Calculated properties

With PET-OMAD-S (machine-learned potential), we obtain for AlSc<sub>5</sub>N<sub>6</sub> (P31m, #157) (remark: doubtful: the cell and its end members may not have kept one structure) an AlN–ScN mixing energy (P63mc endmembers as reference) of 60.21 meV atom⁻¹. With PBEsol, we obtain for eta-Sn<sub>4</sub>Au (Ccce, #68) a density of states within about 0.2 eV of the Fermi energy of 0.423 states/eV per atom. Calculations on the (11-20) surface of InGaAs2 (P3m1) (4.1 Å film) with r2SCAN yield a specific surface energy of 0.44 J/m². With PBEsol, we obtain for NaScNCl (R3m) a lattice parameter a of 3.378 Å and a length of lattice vector c of 19.12 Å. With SevenNet-l3i5 (machine-learned potential), we obtain for SrBa<sub>3</sub>F<sub>4</sub>Cl<sub>4</sub> (I4mm, #107) a cell volume per atom of 23.4 Å^3/atom. Calculations on the neutral V<sub>Be</sub> defect (site 1 of 5) in Be<sub>5</sub>O<sub>4</sub>S (R3m, #160) (40-atom cell, from the pure elements) with MACE-MPA-0 (machine-learned potential) yield a defect formation energy of 4.42 eV. Calculations on SnSO<sub>4</sub> (Pnma, #62) with HSE06@PBE yield a calculated lowest direct bandgap of 5.307 eV. With PBEsol+D3(BJ), we obtain for a two-dimensional (2D) nanosheet of BiSbSeTe<sub>2</sub> (R3m, #160) (1 layer) a heat of formation of -0.07 eV atom⁻¹. With PBEsol, we obtain for NbMo (R-3m) a cell volume per atom of 16.3 Å^3/atom. With PBEsol+D3, we obtain for Al substituting for Zn in BeZnO2 (P3m1) (1 in 9) (remark: doubtful: it includes the strain energy of another functional's geometry) a substitution energy E<sub>sub</sub> of -1.90 eV. With LAK, we obtain for Ru<sub>2</sub>GeSi (P2<sub>1</sub>, #4) a calculated lowest direct bandgap of 0.414 eV. In experiments on RuSi0.5Ge0.5 (alloy, P213), the band gap is 0.2 eV (electrical transport). Calculations on AlInO<sub>3</sub> (R32, #155) with PBEsol yield an elastic constant C<sub>44</sub> of 82.98 GPa, a maximum zone-centre vibrational frequency of the computational cell of 667.9 1/cm, a ν<sub>VRH</sub> of 0.305, a longitudinal acoustic velocity (polycrystalline average) of 7.346 km/s, a transverse elastic wave velocity in the polycrystal of 3.891 km/s and a Debye temperature from elastic constants of 589.6 K. Calculations on a two-dimensional (2D) nanosheet of BiTeCl (P6<sub>3</sub>mc, #186) (1 layer) with PBE+D3 (remark: doubtful) yield an ionization potential (IP) of 5.93 eV. With r2SCAN, we obtain for the Al<sub>Hf</sub> defect (site 1 of 2) in SnHf<sub>3</sub>O<sub>8</sub> (Immm, #71) (1 in 6) a substitution energy E<sub>sub</sub> of 5.18 eV. Calculations on a neutral S vacancy in a sheet of Sb2STe2 (35-atom cell) with PBEsol (remark: doubtful) yield an ionization potential (IP) of 5.01 eV. Calculations on the (010) facet of Ti<sub>2</sub>CN (Pmmn, #59) (6.4 Å film) with PBEsol yield a specific surface energy of 1.65 J/m². With PBE+D3, we obtain for the Te<sub>Cl</sub> defect (next to 1 Li) in InLiCs<sub>2</sub>Cl<sub>4</sub> (P4mm, #99) (1 in 16) (remark: doubtful: it includes the strain energy of another functional's geometry) a substitution energy E<sub>sub</sub> of 3.83 eV. With LAK, we obtain for the (010) surface of marcasite-type OsP2 (Pnnm) (14.7 Å film) an ionization potential (IP) of 5.66 eV. With PET-MAD-S 1.6 (machine-learned potential), we obtain for the Hf<sub>K</sub> defect in In<sub>4</sub>K (I4/mmm, #139) (1 in 5) a substitution energy E<sub>sub</sub> of 3.05 eV. With PBE, we obtain for the (100) facet of Ga<sub>2</sub>CdPdSr (P4/nmm, #129) (8.8 Å film) (remark: doubtful: it includes the strain energy of another functional's geometry) a specific surface energy of 0.79 J/m². Calculations on the (11-20) facet of Zn<sub>3</sub>GeO<sub>4</sub> (R3m, #160) (8.5 Å film) with PBE yield an EA of 4.54 eV. With PBEsol+D3(BJ), we obtain for the neutral V<sub>Al</sub> defect in jadeite (AlNaSi<sub>2</sub>O<sub>6</sub>) (40-atom cell, from the pure elements) (remark: doubtful: it includes the strain energy of another functional's geometry) a defect formation energy of 13.59 eV. With PBEsol, we obtain for the (100) facet of FeB-type HfSi (3.4 Å film) a vacuum work function of 3.28 eV. Calculations on PdCuNa<sub>4</sub>F<sub>8</sub> (P-1, #2) with HSE06 (remark: doubtful) yield a calculated widest DOS gap near the Fermi level E<sub>F</sub> of 3.562 eV.